Calculated properties

formula  space group  case  theory  remark  net spin moment [μB per atom]  experiment
UAsS  I4/mmm  -  GGA-PBEsol  -  0.70  UAsS (P4/nmm): saturation moment per atom = 0.39 μB (4.2 K, spontaneous moment from easy-axis magnetisation)
CoAgCl3  Cmc2_1  2D form, 2 layers  HISS  not the ground state  0.60  -
Ni5Ir (110) surface  C2/m  12.8 Å film  HSE06  doubtful: the cells may be in different spin or electronic states, so their differences needn't come from the stated change  0.97  -
Cu3Au-type Pt3Cr (311) surface  -  5.8 Å film  r²SCAN  -  0.82  -
Au3V (110) surface  P4/nmm  8.8 Å film  r²SCAN  doubtful: the cell isn't fully relaxed  0.37  -
CoRh2 (10-10) surface  P-3m1  6.8 Å film  r²SCAN  -  1.13  -
Mn2YSi2  I4/mmm  -  PBEsol+SOC  -  0.68  -
Cu5AgNi (11-20) surface  R3m  6.5 Å film  WC  -  0.06  -
MnNaRb2H6 (11-20) surface  P-3m1  8.9 Å film  TASK  -  0.40  -
CoC4N2H8O4  C2/m  -  HISS  -  0.16  -
MnNi2Zn  Fm-3m  (110) surface, 4.0 Å film  HSE06  -  1.39  -
Np3YSb4  Pm-3m  -  HISS  -  1.49  -
Li2TlMnBr6  P-1  (100) surface, 15.6 Å film  HSE06  -  0.40  -
Al2Pt2Co3Ti3  C2/m  -  r²SCAN  -  0.44  -
Ti2MoMn3  -  (110) film, about 8 Å thick  GGA-PBEsol  -  0.36  -
TiLiSi2O6 pyroxene (001) surface  -  7.4 Å film  HSE12  -  0.10  -
PdCo3 (100) surface  I4/mmm  7.2 Å film  r²SCAN  -  1.53  -
Fe6Co  -  (11-20) film, about 10 Å thick ({321} on the underlying cubic axes)  LDA  -  2.34  -
Rh2CoSb  I4/mmm  (100) surface, 3.9 Å film  PBEsol+SOC  -  0.63  -
Al7Co2Fe2  C2/m  -  HSE06  -  0.54  -
FeCo5  P-62m  -  GGA-PBEsol  -  1.70  -
Mn6CN2  P-31m  -  HSE06  -  1.79  -
NiCoRhIr (11-20) surface  R3m  5.3 Å film  GGA-PBEsol  -  0.76  -
Tb2Ni2Sn  P4/mbm  (100) surface, 7.2 Å film  GGA-PBEsol  -  2.42  -